DFT results

AsHgInS in No. 160
functional: PBEsol
remark: without LO-TO splitting
highest Γ-point phonon frequency: 275 cm⁻¹

Cl2Xe in No. 139
functional: r2SCAN+D4
remark: without LO-TO splitting
highest Γ-point phonon frequency: 509 cm⁻¹

Cr7O12Sr in No. 204
functional: MACE-MPA-0 (machine-learned potential)
remark: without LO-TO splitting
highest Γ-point phonon frequency: 495 cm⁻¹

Nb3Ta10 in No. 2
functional: PET-MAD-S 1.6 (machine-learned potential)
remark: without LO-TO splitting
highest Γ-point phonon frequency: 168 cm⁻¹

HfNb2P in No. 63
functional: MACE-MPA-0 (machine-learned potential)
remark: without LO-TO splitting
highest Γ-point phonon frequency: 314 cm⁻¹

C3H3N3S3 in P-1, at 2 GPa
functional: r2SCAN+D3(BJ)
remark: without LO-TO splitting
highest Γ-point phonon frequency: 3319 cm⁻¹

HgSbAs in P3m1
functional: LDA
remark: without LO-TO splitting
highest Γ-point phonon frequency: 159 cm⁻¹

Lu2SeSi in No. 166
functional: MACE-MPA-0 (machine-learned potential)
remark: without LO-TO splitting
highest Γ-point phonon frequency: 278 cm⁻¹

CaKNb2O6 in No. 65
functional: SevenNet-0 (machine-learned potential)
remark: without LO-TO splitting
highest Γ-point phonon frequency: 665 cm⁻¹

Ag4Au5Pd in P2/m
functional: PBEsol
remark: without LO-TO splitting
highest Γ-point phonon frequency: 174 cm⁻¹

Ba4Se3 in No. 166
functional: rev-vdW-DF2
remark: without LO-TO splitting
highest Γ-point phonon frequency: 139 cm⁻¹

COS in No. 160, at 1 gigapascals
functional: HSE06+D3
remark: without LO-TO splitting
highest Γ-point phonon frequency: 2098 cm⁻¹
expt.: COS (R3m): highest zone-centre phonon 2004 cm⁻¹ (film, 65 K, infrared transmission at normal incidence)

MgN5Zr4 in No. 71
functional: PBEsol
remark: without LO-TO splitting
highest Γ-point phonon frequency: 543 cm⁻¹

CNb2Ta in No. 65
functional: r2SCAN
remark: without LO-TO splitting
highest Γ-point phonon frequency: 752 cm⁻¹

O7SSn4 in No. 146
functional: MACE-MPA-0 (machine-learned potential)
remark: without LO-TO splitting
highest Γ-point phonon frequency: 583 cm⁻¹

CdCl6Na2Sn in No. 146
functional: PBEsol
remark: without LO-TO splitting
highest Γ-point phonon frequency: 245 cm⁻¹

CdMgO4Zn2 in No. 25
functional: MACE-MPA-0 (machine-learned potential)
remark: without LO-TO splitting
highest Γ-point phonon frequency: 517 cm⁻¹

Co3Cu2Ni in No. 99
functional: EAM (force field)
remark: without LO-TO splitting
highest Γ-point phonon frequency: 309 cm⁻¹

Ge3NiSr in No. 107
functional: PET-OMat-S (machine-learned potential)
remark: without LO-TO splitting
highest Γ-point phonon frequency: 224 cm⁻¹

ScTaZn4 in No. 186
functional: HISS
remark: without LO-TO splitting
highest Γ-point phonon frequency: 291 cm⁻¹

AlAsPSb in No. 8
functional: MACE-MPA-0 (machine-learned potential)
remark: without LO-TO splitting
highest Γ-point phonon frequency: 385 cm⁻¹

Mg2SnSiN4 in I-4, -2% uniaxial strain along [001]
functional: PBEsol
remark: without LO-TO splitting
highest Γ-point phonon frequency: 770 cm⁻¹

N2O5Zr4 in No. 108, -1% equibiaxial strain in (110)
functional: PBEsol
remark: without LO-TO splitting
highest Γ-point phonon frequency: 767 cm⁻¹

Zr3Pt4As4 in I-42m
functional: r2SCAN+D3(BJ)
remark: without LO-TO splitting
highest Γ-point phonon frequency: 256 cm⁻¹